First-principles data

C₂₄H₁₅F₆O₈NS₈ in P1̄, No. 2 | HSE06+D3 | calculated band gap 0.80 eV
Cu4O3 in I41/amd, +1.5% uniaxial strain along [100] | HSE | largest spin moment on one atom 0.725 μB [experiment: Cu4O3 (I41/amd): ordered moment 0.46 μB (for Cu, on Cu²⁺, the only magnetic site, by neutron diffraction, on a natural single crystal)]
intermetallic LuInSn₂ in P4/nmm, No. 129, shear strain of +4.5% between the [110] and [001] directions | PET-OMat-S (machine-learned potential) | energy relative to the unstrained cell 2.511 meV/atom | shear stress 0.689 GPa
Ga₂ScAlO₆ (gallium scandium aluminum oxide) in C2/m, No. 12, using the Lu₂ScAlO₆ cell parameters | GGA-PBEsol | mean electron effective mass 0.28 electron masses
ordered In₀.₄Al₀.₆As₀.₈Sb₀.₂ in Imm2, No. 44 | r²SCAN | shear modulus (Hill average) 35.04 GPa | Young's modulus (Hill average) 88.96 GPa | Poisson's ratio (Hill average) 0.269 | Vickers hardness (empirical estimate) 5.291 GPa | longitudinal speed of sound in a polycrystal 4.890 km/s
Sc4Ru in I4/m | r2SCAN-L | density of states within about 0.2 eV of the Fermi level 1.102 states/eV per atom
CoCu₃C₆N₆ in P3̄1m, No. 162 | HSE (remark: doubtful: it includes the strain energy of another functional's geometry) | formation energy 0.25 eV per atom
Na2Sc2As2O in I4/mmm, +2.4% uniaxial strain along [001] | HSE (remark: doubtful) | calculated band gap 0.22 eV